Calculated properties

* tetragonal MoTa3W2 (P4/mmm, tetragonal): DFT-r2SCAN lattice constant a 3.222 Å, lattice constant c 9.670 Å, density 16.65 g/cm³, mean distance to the nearest neighbour 2.788 Å
* YPt3P (P4mm), -3% biaxial strain in the (001) plane: DFT-PBEsol (remark: without LO-TO splitting) top optical phonon 457 cm-1
* NaLi2BiBr6 (R3): WC volume 28 Å³/atom
* Mn3Cu (Pm-3m): DFT-HSE06 calculated band gap 0.0 eV
* tetragonal Ca3PbS4 (P4/mmm, tetragonal): DFT (LDA) (remark: doubtful) mean electronic relative permittivity 7.809, long-wavelength refractive index (mean over directions) 2.794
* GeSn9 (R3m), +3% biaxial strain in the (0001) plane, other dimensions held: DFT (LDA) density of states within about 0.2 eV of the Fermi level 0.069 states/eV per atom, energy relative to the unstrained cell 19.47 meV/atom, mean in-plane stress, positive in tension 2.976 GPa
* hexagonal AlB6Nb2 (P6/mmm, hexagonal), on the lattice of MgNb2B6: DFT-PBEsol calculated band gap 0.0 eV
* monoclinic AsGaInSb (P2_1/m, monoclinic): DFT-HSE06 energy of formation 0.0 eV/atom
* RhPtCuAl (Pmmm): DFT-PBEsol bulk modulus 219 GPa
* trigonal CaF6InV (P312, trigonal), -2.25% uniaxial strain along [0001]: HSEsol net moment 0.2 μB/atom
* cubic Ni5Sc (F-43m, cubic), +1.6% biaxial strain in the (111) plane: DFT-HSE06 volume 12 Å³/atom; vs observed: unstrained Ni5Sc (P6/mmm): volume = 12.34 Å³/atom (diffraction)
* tetragonal Ni2V3 (I4/mmm, tetragonal): DFT-PBEsol (remark: without LO-TO splitting) top optical phonon 315 cm-1
* triclinic ordered GaSe0.75S1.25 (P1, triclinic): DD-RSH-CAM calculated band gap 2.2 eV
* orthorhombic CuNiSr2 (Amm2, orthorhombic): DFT-HSE06 calculated band gap 0.0 eV
* orthorhombic CMo3NNb (Imm2, orthorhombic): vdW-DF-cx (remark: doubtful: it includes the strain energy of another functional's geometry) energy of formation -0.5 eV/atom
* rhombohedral Au3Ca2Si (R-3m, rhombohedral): DFT-PBEsol elastic constant C33 146.6 GPa, elastic constant C44 33.09 GPa, Poisson's ratio (Hill average) 0.323, longitudinal speed of sound in a polycrystal 3.818 km/s, transverse speed of sound in a polycrystal 1.952 km/s, elastic Debye temperature 241.6 K